Calculated properties

Calculations on RbPb2PBr2 (P-6m2, No. 187) (-1% (0001) biaxial strain) with DFT-PBE yield an a-axis length of 4.258 Å, a c lattice constant of 12.63 Å, a density of 5.784 g/cm^3, an average nearest-neighbor distance of 3.179 Å, a minimum first-shell distance around Br of 3.373 Å and a maximum distance from Br to its first-shell neighbors of 3.376 Å.
Calculations on ordered In0.375Ga0.5Al0.125As (Pm, No. 6) (+2% (001) biaxial strain) with DFT-PBE yield an a-axis length of 6.010 Å, a unit cell dimension b of 4.260 Å, a c lattice constant of 16.62 Å, a density of 4.876 g/cm^3, an average nearest-neighbor distance of 2.544 Å and a minimum first-shell distance around In of 2.648 Å.
With DFT-PBE, we obtain for K3GaSe3 (P21/c) an a-axis length of 8.191 Å, a unit cell dimension b of 13.38 Å, a c lattice constant of 10.55 Å, a density of 3.080 g/cm^3, an average nearest-neighbor distance of 2.814 Å and a conventional-cell β of 127.7 °.
In experiments on EuNi2Ge2 (I4/mmm), a = 4.14, c = 10.1 Å (CeGa2Al2 (BaAl4) type, X-ray diffraction). Calculations on EuNi2Ge2 (I4/mmm, No. 139) with DFT-PBE yield an a-axis length of 4.135 Å, a c lattice constant of 10.06 Å, a density of 8.007 g/cm^3 and an average nearest-neighbor distance of 2.545 Å.
With DFT-PBEsol, we obtain for Zr4CAs4 (I4/mmm) (+4.5% biaxial strain in the (001) plane) an a-axis length of 4.848 Å, a c lattice constant of 20.35 Å, a density of 4.698 g/cm^3, an average nearest-neighbor distance of 2.542 Å, a minimum first-shell distance around Zr of 2.424 Å and a maximum distance from Zr to its first-shell neighbors of 2.605 Å.
Calculations on Cs2ScInBr6 (Fm-3m, No. 225) with DFT-PBE yield an a-axis length of 11.69 Å, a density of 3.767 g/cm^3 and an average nearest-neighbor distance of 3.013 Å.
Calculations on TaNbC2 (P-6) (at 2.5 GPa) with DFT-PBE yield an a-axis length of 5.287 Å, a c lattice constant of 6.018 Å, a density of 10.19 g/cm^3, an average nearest-neighbor distance of 2.162 Å, a minimum first-shell distance around C of 2.142 Å and a maximum distance from C to its first-shell neighbors of 2.213 Å.
With DFT-PBE, we obtain for Al2CS (R3m, No. 160) an a-axis length of 3.460 Å, a c lattice constant of 18.23 Å, a density of 2.584 g/cm^3, an average nearest-neighbor distance of 2.047 Å, a minimum first-shell distance around S of 2.324 Å and a maximum distance from S to its first-shell neighbors of 2.613 Å.
Calculations on ordered Ge1.5Si1.5N4 (C2, No. 5) (+0.75% (010) biaxial strain) with DFT-PBE yield an a-axis length of 9.533 Å, a unit cell dimension b of 6.656 Å, a c lattice constant of 6.695 Å, a density of 4.536 g/cm^3, an average nearest-neighbor distance of 1.782 Å and a minimum first-shell distance around N of 1.748 Å.
With PBE+U, we obtain for Mn4Al6WO16 (I-4, No. 82) an a-axis length of 9.114 Å and a c lattice constant of 9.321 Å.
With DFT-PBEsol, we obtain for Sn2CSe6 (C222, No. 21) (pressure: 3 GPa) an a-axis length of 5.913 Å, a unit cell dimension b of 12.74 Å, a c lattice constant of 7.124 Å, a density of 4.476 g/cm^3, an average nearest-neighbor distance of 2.218 Å and a minimum first-shell distance around Se of 1.963 Å.
Calculations on ordered In0.75Ga0.25Se0.5S0.5 (R3m, No. 160) with PBE+D3(BJ) yield an a-axis length of 3.888 Å, a c lattice constant of 48.52 Å, a density of 4.989 g/cm^3, an average nearest-neighbor distance of 2.554 Å, a minimum first-shell distance around In of 2.537 Å and a maximum distance from In to its first-shell neighbors of 2.790 Å.
Calculations on ordered W0.5Mo0.5S0.5TeSe0.5 (Pmn2_1, No. 31) (+1.2% (010) biaxial strain) with PBE+D3(BJ) yield an a-axis length of 3.388 Å, a unit cell dimension b of 13.23 Å, a c lattice constant of 5.817 Å, a density of 8.230 g/cm^3, an average nearest-neighbor distance of 2.553 Å and a minimum first-shell distance around Mo of 2.414 Å.
Calculations on TiTa3NbC5 (R3m) with DFT-PBEsol yield an a-axis length of 3.126 Å, a c lattice constant of 38.23 Å, a density of 11.46 g/cm^3, an average nearest-neighbor distance of 2.202 Å, a minimum first-shell distance around Nb of 2.223 Å and a maximum distance from Nb to its first-shell neighbors of 2.229 Å.
With DFT (r2SCAN), we obtain for Ga2AlPSb2 (P3m1) an a-axis length of 4.193 Å, a c lattice constant of 10.31 Å, a density of 4.665 g/cm^3, an average nearest-neighbor distance of 2.510 Å, a minimum first-shell distance around Sb of 2.606 Å and a maximum distance from Sb to its first-shell neighbors of 2.665 Å.
Calculations on Ti3CN2 (Immm, No. 71) with DFT (r2SCAN) yield an a-axis length of 3.017 Å, a unit cell dimension b of 4.261 Å, a c lattice constant of 9.079 Å, a density of 5.224 g/cm^3, an average nearest-neighbor distance of 2.124 Å and a minimum first-shell distance around C of 2.118 Å.
Calculations on ordered Ga0.625Al0.375As0.25Sb0.75 (Pm, No. 6) (uniaxially strained by +1.6% along [010]) with DFT-PBEsol yield an a-axis length of 7.297 Å, a unit cell dimension b of 4.321 Å, a c lattice constant of 13.95 Å, a density of 4.947 g/cm^3, an average nearest-neighbor distance of 2.572 Å and a minimum first-shell distance around As of 2.479 Å.
With DFT-PBE, we obtain for Li2PdH4 (I4/mmm) (+1.5% biaxial strain in the (001) plane) an a-axis length of 4.913 Å, a c lattice constant of 5.642 Å, a density of 3.033 g/cm^3, an average nearest-neighbor distance of 1.817 Å, a minimum first-shell distance around Pd of 1.648 Å and a maximum distance from Pd to its first-shell neighbors of 1.648 Å.
Calculations on Mo3Co3Ge2Si (P-6, No. 174) with DFT-PBEsol yield an a-axis length of 6.020 Å, a c lattice constant of 3.696 Å, a density of 9.134 g/cm^3 and an average nearest-neighbor distance of 2.379 Å.
Calculations on TiTa2NbC4 (R3m, No. 160) (+2% (0001) biaxial strain) with DFT-PBEsol yield an a-axis length of 3.184 Å, a c lattice constant of 30.11 Å, a density of 10.38 g/cm^3, an average nearest-neighbor distance of 2.218 Å, a minimum first-shell distance around Nb of 2.227 Å and a maximum distance from Nb to its first-shell neighbors of 2.247 Å.
Calculations on TiVSiGe (Pmm2, No. 25) (+1.2% (001) biaxial strain) with DFT-PBE yield an a-axis length of 3.277 Å, a unit cell dimension b of 7.966 Å, a c lattice constant of 4.582 Å, a density of 5.539 g/cm^3, an average nearest-neighbor distance of 2.598 Å and a minimum first-shell distance around Ge of 2.588 Å.
Calculations on ordered LiAlSi0.5Ge1.5O6 (P1, No. 1) with DFT-PBE yield an a-axis length of 5.436 Å, a unit cell dimension b of 6.523 Å, a c lattice constant of 6.581 Å, a density of 3.892 g/cm^3, an average nearest-neighbor distance of 1.765 Å and a minimum first-shell distance around Ge of 1.714 Å.
As measured, unstrained Sr3Ru2O7 (I4/mmm) has a = 3.89, c = 20.552 Å (diffraction). Calculations on Ruddlesden–Popper Sr3Ru2O7 (I4/mmm, No. 139) (uniaxially strained by -1.5% along [110]) with DFT-PBE yield an a-axis length of 3.954 Å, a c lattice constant of 20.54 Å, a density of 5.969 g/cm^3, an average nearest-neighbor distance of 2.133 Å, a minimum first-shell distance around Sr of 2.464 Å and a maximum distance from Sr to its first-shell neighbors of 2.835 Å.
With PBE+U, we obtain for RbCd3CoF9 (Cc, No. 9) an a-axis length of 11.80 Å, a unit cell dimension b of 6.833 Å, a c lattice constant of 13.20 Å and a conventional-cell β of 90.40 °.
Calculations on PtCuAl4 (P4/mmm) with DFT-PBE yield an a-axis length of 4.220 Å, a c lattice constant of 5.773 Å, a density of 5.921 g/cm^3 and an average nearest-neighbor distance of 2.546 Å.
With DFT-PBE, we obtain for Er2Mn12P7 (P-6, No. 174) an a-axis length of 9.263 Å and a c lattice constant of 3.586 Å.
Calculations on YLuTa2O8 (C2, No. 5) (-1.2% (001) biaxial strain) with DFT (r2SCAN) yield an a-axis length of 6.883 Å, a unit cell dimension b of 10.78 Å, a c lattice constant of 5.053 Å, a density of 8.735 g/cm^3, an average nearest-neighbor distance of 1.962 Å and a minimum first-shell distance around Y of 2.274 Å.
With DFT (LDA), we obtain for ordered W0.75Mo0.25O3 (I4mm, No. 107) (uniaxially strained by +1% along [110]) an a-axis length of 7.512 Å, a c lattice constant of 7.763 Å, a density of 6.364 g/cm^3, an average nearest-neighbor distance of 1.826 Å, a minimum first-shell distance around W of 1.758 Å and a maximum distance from W to its first-shell neighbors of 2.106 Å.
Experiment gives SnO2 (cassiterite, P42/mnm) a density of 7.02 g/cm³ (mean value for mineral). With DFT-PBE, we obtain for cubic SnO2 (Pa-3, No. 205) an a-axis length of 5.175 Å, a density of 7.223 g/cm^3, an average nearest-neighbor distance of 2.113 Å, a minimum first-shell distance around O of 2.113 Å and a maximum distance from O to its first-shell neighbors of 2.113 Å.
Measurements on unstrained TiO2 (tetragonal) find a density of 4.24 g/cm³ (X-ray). With DFT-PBE, we obtain for TiO2 (Pnma, No. 62) (+2% (010) biaxial strain) an a-axis length of 6.100 Å, a unit cell dimension b of 3.712 Å, a c lattice constant of 9.246 Å, a density of 2.534 g/cm^3, an average nearest-neighbor distance of 1.850 Å and a minimum first-shell distance around Ti of 1.803 Å.
With DFT-PBEsol, we obtain for BiRu2AsO6 (R3, No. 146) (+1% (0001) biaxial strain) an a-axis length of 5.682 Å, a c lattice constant of 12.51 Å, a density of 8.290 g/cm^3, an average nearest-neighbor distance of 2.039 Å, a minimum first-shell distance around As of 1.997 Å and a maximum distance from As to its first-shell neighbors of 1.997 Å.
With DFT-PBE, we obtain for ordered YSc0.5Al0.5N2 (I4/mmm, No. 139) an a-axis length of 4.698 Å, a c lattice constant of 9.240 Å, a density of 4.980 g/cm^3 and an average nearest-neighbor distance of 2.279 Å.